{"compound": "monoclinic Be1 Bi1 Sb1 Si1", "space_group": "#9", "method": "HISS+SOC", "cell volume per atom [Å^3/atom]": 25}
{"compound": "rhombohedral Al1 As5 B1 Ga3", "space_group": "#160", "method": "PET-MAD-S 1.6 (machine-learned potential)", "cell volume per atom [Å^3/atom]": 21}
{"compound": "trigonal S5 Se1 V3", "space_group": "#156", "method": "r²SCAN+D3(BJ)-ATM", "cell volume per atom [Å^3/atom]": 18}
{"compound": "rhombohedral B1 In3 P1 Sb3", "space_group": "#160", "method": "r2SCAN", "cell volume per atom [Å^3/atom]": 28}
{"compound": "orthorhombic As1 Pd1 Sb1", "space_group": "#31", "system": "+0.8% biaxial strain in the (001) plane", "method": "r²SCAN-L", "cell volume per atom [Å^3/atom]": 22}
{"compound": "trigonal C5 Hf1 Nb2 Si2", "space_group": "#156", "method": "SevenNet-0 (machine-learned potential)", "cell volume per atom [Å^3/atom]": 13}
{"compound": "hexagonal zinc monosulfide", "space_group": "#186", "method": "PBEsol", "cell volume per atom [Å^3/atom]": 19, "observed": "ZnS (10-layer polytype, P63mc): volume = 19.76 Å³/atom (diffraction)"}
{"compound": "β′-MoO3", "space_group": "P21/c", "system": "-2% biaxial strain in the (001) plane", "method": "r2SCAN", "cell volume per atom [Å^3/atom]": 13, "observed": "unstrained MoO3 (P21/c): volume = 13.34 Å³/atom (diffraction)"}
{"compound": "tetragonal iron monosulfide", "space_group": "#129", "system": "+2% uniaxial strain along [100]", "method": "r²SCAN+D3(BJ)", "cell volume per atom [Å^3/atom]": 16, "observed": "unstrained FeS (P4/nmm): volume = 17.03 Å³/atom (298 K, diffraction)"}
{"compound": "NOBrF4", "space_group": "I4cm", "system": "at 3 GPa", "method": "HSE06+D3", "cell volume per atom [Å^3/atom]": 14}
{"compound": "cubic intermetallic LaScCu2", "space_group": "#225", "method": "TPSS", "cell volume per atom [Å^3/atom]": 21}
{"compound": "ZrSi3C4", "space_group": "R3m", "method": "r2SCAN", "cell volume per atom [Å^3/atom]": 12}
{"compound": "hexagonal C1 Sc1 Se1 Y1", "space_group": "#187", "method": "PBEsol", "cell volume per atom [Å^3/atom]": 18}
{"compound": "Fe2P-type Pt2Ge", "method": "PBEsol", "cell volume per atom [Å^3/atom]": 15}
{"compound": "rhombohedral At2 Cd1", "space_group": "#166", "system": "at 1 GPa", "method": "r²SCAN+D3(BJ)", "cell volume per atom [Å^3/atom]": 37}
{"compound": "monoclinic Ba1 Be1 O4 Si1", "space_group": "#8", "method": "HSE06", "cell volume per atom [Å^3/atom]": 14}
{"compound": "hexagonal yttrium selenide fluoride", "space_group": "#187", "method": "LAK", "cell volume per atom [Å^3/atom]": 19, "observed": "YSeF (Pnma): volume = 21.28 Å³/atom (diffraction)"}
{"compound": "Li2PbGeS4", "space_group": "I-42m", "system": "+1.2% uniaxial strain along [001]", "method": "r2SCAN", "cell volume per atom [Å^3/atom]": 21}
{"compound": "cubic titanium aluminum nitride Ti3AlN", "space_group": "#221", "method": "r2SCAN", "cell volume per atom [Å^3/atom]": 14}
{"compound": "orthorhombic C2 N2 Nb3 Ti1", "space_group": "#25", "method": "r2SCAN", "cell volume per atom [Å^3/atom]": 11}
{"compound": "trigonal Al1 In2 P2 Sb1", "space_group": "#156", "method": "PBEsol+D3(BJ)", "cell volume per atom [Å^3/atom]": 26}
{"compound": "hexagonal intermetallic LaPtSn", "space_group": "#187", "system": "-3.6% biaxial strain in the (11-20) plane", "method": "PET-MAD-S 1.6 (machine-learned potential)", "cell volume per atom [Å^3/atom]": 25, "observed": "unstrained LaPtSn (Pnma): volume = 23.63 Å³/atom (diffraction)"}
{"compound": "InAl6Sb3As4", "space_group": "C2/m", "method": "LDA", "cell volume per atom [Å^3/atom]": 20}
{"compound": "tetragonal Bi3 O2 S3", "space_group": "#139", "system": "+1.5% uniaxial strain along [100]", "method": "rVV10", "cell volume per atom [Å^3/atom]": 22, "observed": "unstrained Bi3 O2 S3 (I4/mmm): volume = 20.31 Å³/atom (diffraction)"}
{"compound": "rhombohedral intermetallic CaYIr3Rh", "space_group": "#160", "method": "r²SCAN+SOC", "cell volume per atom [Å^3/atom]": 18}
{"compound": "tetragonal barium titanium oxide Ba3Ti2O7", "space_group": "#139", "method": "r²SCAN+D3(BJ)-ATM", "cell volume per atom [Å^3/atom]": 14}
{"compound": "tetragonal strontium thioaluminate", "space_group": "#97", "method": "PBEsol", "cell volume per atom [Å^3/atom]": 23}
{"compound": "cubic intermetallic SrLaAgIn", "space_group": "#216", "method": "LAK", "cell volume per atom [Å^3/atom]": 32}
{"compound": "trigonal O1 S5 Ti3", "space_group": "#157", "method": "HSE06+D3(BJ)", "cell volume per atom [Å^3/atom]": 17}
{"compound": "hexagonal tin carbide Sn5C", "space_group": "#187", "method": "r2SCAN", "cell volume per atom [Å^3/atom]": 29}
{"compound": "monoclinic intermetallic VAu", "space_group": "#11", "method": "BEEF-vdW", "cell volume per atom [Å^3/atom]": 16}
{"compound": "tetragonal AISe", "method": "AM05", "cell volume per atom [Å^3/atom]": 28, "observed": "volume = 27.00 Å³/atom (diffraction)"}